Computed values

crystal; space group; system; experiment; functional; mean atomic volume [Å^3/atom]
RbScO2; P63/mmc; -; volume 14.63 Å³/atom (diffraction); LDA; 13.8
h-BN; P6_3/mmc, No. 194; uniaxial strain ∥ [0001]: +1.5%; unstrained BN (P63/mmc): volume 9.04 Å³/atom (diffraction); LDA; 8.7
alpha-cristobalite SiO2; P41212; -; volume 14.40 Å³/atom (338 K, diffraction); BKS (force field); 13.2
ordered CdS0.5Se0.5; P3m1, No. 156; -; -; PBE+D3; 27.0